Formula; Space group; Case; Method; Remark; Result; observed
Eu₂Sc₂Pt₇Si₂; Pbam; -; PBE+U; -; formation enthalpy -0.97 eV atom⁻¹; -
TlCdVF6; P42nm; -; PBE+U; -; magnetization M 0.22 Bohr magnetons per atom; -
alpha-BiB₃O₆; -; +2.25% biaxial strain in (100), no Poisson relaxation; HSE06 hybrid DFT; -; calculated bandgap 5.23 eV; unstrained BiB3O6 (C2): band gap 4.55 eV (single crystal)
TiNbGe4; F222; -; r2SCAN meta-GGA; -; DOS near E_F (about ±0.2 eV) 0.335 states/eV per atom; -
fct FePt; -; +1.6% equibiaxial strain in (001); WC; -; atomic volume 13.8 A^3/atom; unstrained FePt (P4/mmm): volume 13.80 Å³/atom (diffraction)
ScCdInO₄; R3m; under 7.5 GPa; DFT (PBEsol); -; calculated direct gap E_g,dir 1.384 eV; -
ordered MoSe₀.₇₅S₁.₂₅; Cm; -1.2% equibiaxial strain in (100); GFN1-xTB (tight binding); doubtful: it relaxed to a cell whose proportions differ from the given one's by over 8%; calculated bandgap 1.10 eV; -
Pb2RuHfO6; I4/m; -; DFT (PBE); doubtful: it includes the strain energy of another functional's geometry; formation enthalpy -1.70 eV atom⁻¹; -
Au₃Bi; Pmmn; -; DFT (PBEsol); -; atomic volume 20.3 A^3/atom; -
ordered Cd₀.₅Zn₀.₅Se; R3m; -; PBE0@PBE; -; calculated direct gap E_g,dir 2.318 eV; Cd0.5Zn0.5Se (alloy, F-43m): band gap 2.1 eV (experimental value quoted from Adachi's 2009 compilation)
TaVCN; Pmm2; -; DFT (PBE); -; "DOS near E_F (about ±0.2 eV) 0.655 states/eV per atom; spin polarisation of the electronic states near the Fermi level -4.80 %; largest on-site spin moment 0.108 μB"; -
ordered CuAl₀.₇₅Ga₀.₂₅O₂; P-3m1; -; MACE-MPA-0 (machine-learned potential); without LO-TO splitting; top zone-centre optical mode 747 1/cm; -
Mg₆ZnO₇; R-3m; [11-20] axis strained uniaxially by +2%; DFT (PBE); -; calculated direct gap E_g,dir 3.449 eV; -
GeSi2N4; Pm; +1.6% uniaxial strain along [001]; DFT (PBEsol); -; CBM effective mass 0.41 m_0; -
cubic KNbO₃; -; -0.75% equibiaxial strain in (110); DFT (PBE); -; calculated direct gap E_g,dir 2.168 eV; -
SrIn2Ag; P4/mmm; -; WC; -; "DOS near E_F (about ±0.2 eV) 0.360 states/eV per atom; ⟨v_F⟩ 6.941 10⁵ m/s"; -
TiNbN₂; P4/mmm; -; DFT (PBEsol); -; atomic volume 10.0 A^3/atom; -
CaSO₄; F-43m; [111] axis strained uniaxially by +1%; DFT (PBE); -; "a-axis lattice constant 8.530 Å; mass per unit volume 1.457 g/cm3; mean nearest-neighbour distance 1.604 Å; smallest first-neighbour distance of oxygen 1.483 Å; longest O–neighbour distance in the first coordination sphere 1.484 Å; average transverse strain -0.417 %"; unstrained CaSO4 (Cmcm): density 3 g/cm³ (298 K)
ordered W₀.₇₅Mo₀.₂₅; P2/m; shear strain of +1.5% between the [001] and [010] directions; DFT (PBEsol); -; "ΔE vs. the undeformed cell 1.730 meV/atom; τ 2.256 GPa"; -
hcp Ti; -; -; revPBE; -; frequency of the lowest Γ-point optical mode (negative values denote imaginary frequencies) 128.9 1/cm; -
YCo3B2; P6/mmm; -; LAK; -; DOS near E_F (about ±0.2 eV) 0.545 states/eV per atom; -
TiSiC₂; P3m1; -; RPBE; doubtful; reciprocal of the direction-averaged inverse hole effective mass 3.026 m_0; -
Pt₃NiGeSi₃; Pm; shear strain of +1.5% between the [001] and [010] directions; DFT (PBEsol); -; "DOS near E_F (about ±0.2 eV) 0.281 states/eV per atom; ΔE vs. the undeformed cell 0.848 meV/atom; τ 1.238 GPa"; -
BaY₂CoO₅; Immm; -; DFT (PBEsol); -; "DOS near E_F (about ±0.2 eV) 0.191 states/eV per atom; spin polarisation of the electronic states near the Fermi level -42.11 %; largest on-site spin moment 1.928 μB"; -